Calculated properties

## Sr$_{4}$AgF$_{10}$ in R$\bar{3}$m
r2SCAN meta-GGA results
magnetisation: 0.050 T

## K$_{2}$CdNp$_{3}$O$_{12}$ in P$\bar{1}$
r2SCAN+U results
magnetisation: 0.034 T

## HfZr$_{5}$Co$_{6}$ in Immm
r2SCAN meta-GGA results
magnetisation: 0.35 T
spin polarisation at Fermi level: 53 %

## monoclinic K2Cr2UTe6 in C2/m
r2SCAN+rVV10 results
magnetisation: 0.26 T

## Y$_{2}$MnRu$_{3}$ in R$\bar{3}$m
r2SCAN meta-GGA results
magnetisation: 0.26 T
spin polarisation at Fermi level: -25 %

## Rb$_{2}$Pd$_{4}$U$_{6}$Se$_{17}$ in P4/mnc
r2SCAN+rVV10 results
magnetisation: 0.18 T

## Fe$_{2}$NiSi in P4/mmm
r2SCAN meta-GGA results
magnetisation: 1.34 T
spin polarisation at Fermi level: -6 %
observed: Fe2NiSi (inverse Heusler, Hg2CuTi type, F-43m): saturation moment per atom 1.025 μB (SQUID magnetometry)

## FrEu$_{2}$Cr$_{2}$F$_{11}$ in I4/mmm
r2SCAN+U results
magnetisation: 0.35 T
spin polarisation at Fermi level: 32 %

## Zr$_{11}$Fe$_{4}$Zn$_{9}$ in Cmmm
r2SCAN meta-GGA results
magnetisation: 0.13 T
spin polarisation at Fermi level: 15 %

## SrCr$_{3}$O(PO$_{4}$)$_{3}$ in P2$_{1}$/m
r2SCAN+U results
magnetisation: 0.15 T

## Sr2NiAsO6 in Fm-3m
r2SCAN+U results
magnetisation: 0.30 T
spin polarisation at Fermi level: -100 %

## Eu$_{2}$AgSi$_{3}$ in Fddd
r2SCAN meta-GGA results
magnetisation: 1.22 T
spin polarisation at Fermi level: 80 %

## Ce$_{5}$CuSn$_{3}$ in P6$_{3}$/mcm
r2SCAN meta-GGA results
magnetisation: 0.31 T
spin polarisation at Fermi level: 92 %

## Mg$_{6}$Ni$_{5}$Rh in Cmmm
r2SCAN meta-GGA results
magnetisation: 0.023 T
spin polarisation at Fermi level: 24 %

## Ti3V5O16 in Cm
r2SCAN+U results
magnetisation: 0.22 T

## Na$_{3}$LaMn$_{3}$O$_{3}$(AsO$_{4}$)$_{3}$ in P6$_{3}$/m
r2SCAN+U results
magnetisation: 0.42 T

## Mn$_{5}$Sb$_{4}$ in I4/m
r2SCAN meta-GGA results
magnetisation: 0.64 T
spin polarisation at Fermi level: 62 %

## Pu$_{2}$ClF$_{6}$ in Immm
r2SCAN+U results
magnetisation: 0.76 T
spin polarisation at Fermi level: 100 %

## KNaCuSi4O10 in P-1
r2SCAN meta-GGA results
magnetisation: 0.051 T

## K$_{2}$InNpBr$_{6}$ in P2$_{1}$/c
r2SCAN+U results
magnetisation: 0.13 T

## Eu2SbH in P4/nmm
r2SCAN meta-GGA results
magnetisation: 1.63 T
spin polarisation at Fermi level: 100 %

## Mn2ScZrS6 in R3
r2SCAN meta-GGA results
magnetisation: 0.52 T
spin polarisation at Fermi level: 100 %

## V(C$_{4}$O$_{4}$)(OH)·3H$_{2}$O in P$\bar{1}$
r2SCAN+U+rVV10 results
magnetisation: 0.12 T

## MgCr2O2(PO4)2 in Fddd
r2SCAN+U results
magnetisation: 0.30 T
spin polarisation at Fermi level: 100 %

## CrS2 in Fd-3m
r2SCAN meta-GGA results
magnetisation: 0.45 T
spin polarisation at Fermi level: 78 %

## LiTl2Pu3O12 in R-3m
r2SCAN meta-GGA results
magnetisation: 0.039 T

## Na$_{2}$NiRh$_{3}$F$_{12}$ in R$\bar{3}$m
r2SCAN+U results
magnetisation: 0.041 T
spin polarisation at Fermi level: -100 %

## LaCoAsO$_{6}$ in C2
r2SCAN+U results
magnetisation: 0.11 T

## K$_{4}$YNp$_{3}$O$_{12}$ in C2/m
r2SCAN+U results
magnetisation: 0.075 T

## Rb$_{2}$Cu(H$_{2}$P$_{2}$O$_{7}$)$_{2}$·2H$_{2}$O in P$\bar{1}$
r2SCAN+U results
magnetisation: 0.031 T

## Y$_{6}$Ru$_{2}$Bi in Immm
r2SCAN meta-GGA results
magnetisation: 0.020 T
spin polarisation at Fermi level: -8 %

## GdIn$_{3}$S$_{6}$ in P2$_{1}$/m
r2SCAN meta-GGA results
magnetisation: 0.37 T